Simulation summary

HSE predicts that Rb2AgBiBr6 (space group Fm-3m) has a calculated band gap of 2.2 eV.

r²SCAN+rVV10 predicts that cubic Cs₂AgBiI₆ (space group Fm3̄m) has a calculated band gap of 1.0 eV.

r²SCAN+U gives CuNiO2 (space group C2/m) a calculated band gap of 1.2 eV. When CuNiO2 (phase not stated) is measured, the band gap is 2.4 eV (sol-gel film on p-Si).

r²SCAN predicts that monoclinic LaYO₃ (space group Cm) has a calculated band gap of 3.8 eV.

GGA-PBE predicts that Ti6CuAl (space group P-6m2) has a calculated band gap of 0.0 eV.

HSE predicts that Na2PdH3 (space group Fmm2) has a calculated band gap of 1.7 eV.

DD-r²SCANH with spin-orbit coupling predicts that cubic K₂CuRhCl₆ (space group Fm3̄m) has a calculated band gap of 1.3 eV.

G0W0 with spin-orbit coupling gives monoclinic CsSbO₂ (space group C2/c) a calculated band gap of 4.3 eV.

r²SCAN predicts that orthorhombic W₂RuB₂ (space group Immm) has a calculated band gap of 0.0 eV.

HSE gives tetragonal Sr₂NiO₂Cl₂ (space group I4/mmm) a calculated band gap of 3.5 eV.

HSE predicts that tetragonal MgBeF₄ (space group I4̄) has a calculated band gap of 9.3 eV.

GGA-PBE predicts that tetragonal LiLaSnTe (space group P4/nmm) has a calculated band gap of 0.0 eV.

r²SCAN0 predicts that benitoite-type KZnP₃O₉ has a calculated band gap of 8.0 eV.

r²SCAN gives hexagonal Si (space group P6₂22) a calculated band gap of 0.0 eV. Measurements on Si (Fd-3m) find a band gap of 1.11 eV (300 K).

DD-r²SCANH with spin-orbit coupling gives monoclinic GaNbO₄ (space group C2/m) a calculated band gap of 6.1 eV.

r²SCAN+rVV10 predicts that tetragonal BaBeC₃ (space group P4/nmm) has a calculated band gap of 0.3 eV.

r²SCAN predicts that Rb3KAu2Sb2 (space group Pm) has a calculated band gap of 1.3 eV.

GGA-PBE gives rhombohedral BiOF (space group R3̄m) a calculated band gap of 2.4 eV. In experiments on BiOF (P4/nmm), the band gap is 3.4 eV.

r²SCAN predicts that NaAgI2 (space group R-3m) has a calculated band gap of 2.9 eV.

DD-RSH-CAM with spin-orbit coupling predicts that tetragonal CsAgH₂ (space group I4̄2d) has a calculated band gap of 4.3 eV.

r²SCAN+rVV10 gives rhombohedral RhBO₃ (space group R3̄c) a calculated band gap of 1.6 eV.

r²SCAN+rVV10 predicts that tetragonal HgO (space group P4₂/ncm) has a calculated band gap of 1.6 eV. In experiments on HgO (Pnma), the band gap is 2.19 eV (powder, photoconductivity).

HSE gives AgCoCl3 (space group P3m1) a calculated band gap of 1.5 eV.

HSE predicts that orthorhombic LiTaMoO₆ (space group P2₁2₁2) has a calculated band gap of 4.9 eV.